Formula	Space group	Case	Theory	Remark	Result	observed
CaLaAuCu	P3m1, trigonal	on the lattice of CaLaIrCu	DFT-r2SCAN	-	ab-plane electron-phonon resistivity at 300 K 63.81 μΩ-cm; c-axis electron-phonon resistivity at 300 K 72.51 μΩ-cm; total EPC strength λ 0.688; conduction-electron mean free path at 300 K 2.569 nm	-
RbZnI3	Cmc21, orthorhombic	-	DFT (LDA)	doubtful: it relaxed to a cell whose proportions differ from the given one's by over 8%	direction-averaged hole mass m_h (harmonic mean) 0.765 mₑ; maximum phonon frequency at Γ (simulation cell) 205.0 1/cm	-
RbNaZrF6	P312, trigonal	-	PET-MAD-S 1.6 (machine-learned potential)	-	Hill shear modulus 10.17 GPa; E_VRH 26.65 GPa; elastic stiffness coefficient c11 41.77 GPa; elastic stiffness coefficient c12 23.75 GPa; elastic stiffness coefficient c13 15.15 GPa; elastic stiffness coefficient c33 27.70 GPa	-
BaCu2GeSe4	I222, orthorhombic	-	DFT-HSE06	-	calculated direct gap E_g,dir 1.254 eV; direction-averaged hole mass m_h (harmonic mean) 0.504 mₑ	BaCu2GeSe4 (P3121): band gap 1.88 eV (powder)
Mg2Al2S3Te2	P-3m1	-1.6% biaxial strain in the (0001) plane	HSE06+D3	-	lattice parameter along the a axis 3.866 Å; lattice constant c 16.22 Å; mass per unit volume 3.592 g/cm3; mean nearest-neighbor separation 2.407 Å; shortest bond length from Al to its first coordination sphere 2.161 Å; maximum first-shell Al–neighbour separation r_max 2.161 Å	-
CaBi2S2O2	Cm, monoclinic	-	r²SCAN+D4	doubtful: it includes the strain energy of another functional's geometry	E_mix (ref. CaBi2O4 and CaBi2S4, both C2/m) 131.5 meV per atom	-
MgHg2Zn2Te5	Imm2	-	MVS	-	electron effective mass 0.17 mₑ	-
MgY2Ag	Fm-3m, cubic	-	DFT-r2SCAN	-	bulk modulus K 55 GPa	-
Y2NiZn	Amm2, orthorhombic	-	DFT-r2SCAN	without LO-TO splitting	highest-frequency Γ mode without LO–TO splitting 192 1/cm	-
Cs2SeF2Cl4	I4/mmm, tetragonal	+2.25% uniaxial strain along [110]	DFT-r2SCAN	-	lattice parameter along the a axis 7.188 Å; lattice constant c 10.24 Å; mass per unit volume 3.294 g/cm3; mean nearest-neighbor separation 2.519 Å; shortest bond length from Se to its first coordination sphere 1.913 Å; maximum first-shell Se–neighbour separation r_max 1.913 Å	-
Ca3Ga3Si2TaO14	P321, trigonal	-	DFT-PBEsol	-	formation energy from the elements -2.72 eV/atom	-
δ-HfN	-	-	DFT-r2SCAN	-	lattice parameter along the a axis 4.511 Å; mass per unit volume 13.93 g/cm3; mean nearest-neighbor separation 2.256 Å; average bond length from Hf to its 6 closest atoms 2.256 Å	a = 4.53 Å (cubic, 298 K), density 14 g/cm³ (theoretical density)